First-principles data

| Compound | Symmetry | Case | Functional | Remark | Result | expt. |
|---|---|---|---|---|---|---|
| Ba3In2As3P | C2 | at 4 GPa | PET-OMat-S (machine-learned potential) | - | minimum optical phonon frequency ω_min at the Γ point (imaginary modes negative) 43.76 1/cm | - |
| Nb4WC2N3 | P-6m2 | - | MACE-MPA-0 (machine-learned potential) | - | B0 392 GPa | - |
| rock salt tungsten carbide | - | on the lattice of TiC | DFT-LDA | without LO-TO splitting | top zone-centre optical mode 472 1/cm | - |
| CdBe4S2Se3 | #44 | -3% uniaxial strain along [010] | SCAN+rVV10 | - | strain energy Es 6.728 meV/atom; stress along the uniaxial loading direction (positive for tension) -4.126 GPa | - |
| BaAuSn | #194 | +1.5% biaxial strain in the (11-20) plane, other dimensions held | HSE06 hybrid DFT | without LO-TO splitting | top zone-centre optical mode 139 1/cm | - |
| CuCd | #62 | - | DFT-LDA | - | ΔEf 0.0 eV per atom | - |
| Fe2In3 | P-3m1 | - | MS-PBEl | - | net magnetic moment μ 0.9 μB per atom | - |
| LuAgF4 | P4/mmm | - | DFT (PBEsol) | - | 193 nm refractive index 1.978; imaginary part of the refractive index at 193 nm 0.421; directionally averaged long-wavelength refractive index 1.678; ne − no 0.008 | - |
| rubidium iodate (RbIO3) | #31 | - | HSE06+BSE | - | lowest direct exciton binding energy 0.570 eV; excitation energy of the lowest-lying bright excitonic state 3.277 eV; RI at 589 nm (incl. excitons) 2.019 | - |
| ordered Sn0.5Ge0.5S2 | #4 | - | rev-vdW-DF2 | - | ΔEf -0.3 eV per atom | - |
| vacancy-ordered double perovskite Rb2WCl6 | #225 | - | DFT (PBEsol) | doubtful | EPC constant λ 0.185; electronic MFP λe (T = 300 K) 3.252 nm | - |
| ordered Sr2In0.5Ga2.5Si | #44 | - | DFT (PBEsol) | - | density of electronic states g(E) within roughly 0.4 eV on either side of the Fermi level 0.419 states/eV per atom; polycrystalline shear modulus in the Voigt-Reuss-Hill approximation 34.10 GPa; aggregate Young's modulus Y (VRH) 82.74 GPa; Voigt-Reuss-Hill Poisson ratio ν_VRH 0.213; polycrystalline longitudinal sound velocity 4.406 km s⁻¹; S-wave velocity of the polycrystalline material 2.660 km s⁻¹ | - |
| Sc3SnO | Pm-3m | on the lattice of La3SnO | AM05 | - | density of electronic states g(E) within roughly 0.2 eV on either side of the Fermi level 1.632 states/eV per atom | - |
| ordered Cd0.5Hg0.5C2N2S2 | #82 | - | r2SCAN meta-GGA | - | static dielectric constant ε0 7 | - |
| Nb5Pt | C2/m | - | r2SCAN meta-GGA | without LO-TO splitting | top zone-centre optical mode 244 1/cm | - |
| ZrRhPdAl | #119 | - | DFT (PBEsol) | - | minimum optical phonon frequency ω_min at the Γ point (imaginary modes negative) 119.8 1/cm | - |
| Bi2STeI2 | #156 | - | rVV10 | without LO-TO splitting | top zone-centre optical mode 213 1/cm | - |
| wurtzite-derived zinc silicon nitride | - | - | r2SCAN+D3(BJ)-ATM | - | volume 10 Å³/atom | - |
| NbRh2Zn | Fm-3m | - | WC | - | density of electronic states g(E) within roughly 0.2 eV on either side of the Fermi level 0.796 states/eV per atom; ⟨vF⟩ 2.662 10⁵ m/s | - |
| Ag2TlBiCl6 | #146 | +3% biaxial strain in the (0001) plane, other dimensions held | r2SCAN meta-GGA | - | minimum optical phonon frequency ω_min at the Γ point (imaginary modes negative) 30.46 1/cm; mean high-frequency relative permittivity 3.774; directionally averaged long-wavelength refractive index 1.943; ne − no -0.055 | - |
| Fe2Co3Si | #164 | - | HSE06 hybrid DFT | - | minimum optical phonon frequency ω_min at the Γ point (imaginary modes negative) 207.6 1/cm | - |
| germanium selenide (GeSe) | #63 | on the lattice of GeTe | rVV10 | without LO-TO splitting | top zone-centre optical mode 253 1/cm | unstrained GeSe (gamma, hexagonal layered, P63mc): highest zone-centre phonon = 269 cm⁻¹ (Raman spectroscopy) |
| Zr2VMn | #166 | - | DFT (PBEsol) | - | volume 17 Å³/atom | - |
| GaBr2I | #2 | at 4 GPa | r2SCAN+D3(BJ) | without LO-TO splitting | top zone-centre optical mode 324 1/cm | - |
| wurtzite beryllium sulfide | - | -1% biaxial strain in the (0001) plane | HSE06+BSE | - | lowest direct exciton binding energy 0.459 eV; excitation energy of the lowest-lying bright excitonic state 5.909 eV; RI at 589 nm (incl. excitons) 2.492 | - |
| Zn2Sn2GeO8 | C2 | - | DFT (PBEsol) | doubtful: the cell and its end members may not have kept one structure | ΔE_mix vs. C2/m Zn2Ge3O8 and C2/m Zn2Sn3O8 14.86 meV/atom | - |
| LiTlS | #156 | - | SCAN+rVV10 | - | volume 23 Å³/atom | - |
| Rb2WOCl5 | #107 | - | HSE06 hybrid DFT | - | ΔEf -1.6 eV per atom | - |
| InGa4AlN6 | #156 | - | DFT-LDA | - | hole effective mass (harmonic mean over directions) 0.607 mₑ | - |
| Ba2CrNbS6 | #225 | - | HISS | not the ground state | net magnetic moment μ 0.3 μB per atom | - |
| K2Na2PbO4 | #12 | - | DFT-LDA | - | ΔEf -1.6 eV per atom | - |
| Mo2Al | Fmmm | - | PET-MAD-S 1.6 (machine-learned potential) | - | volume 15 Å³/atom | - |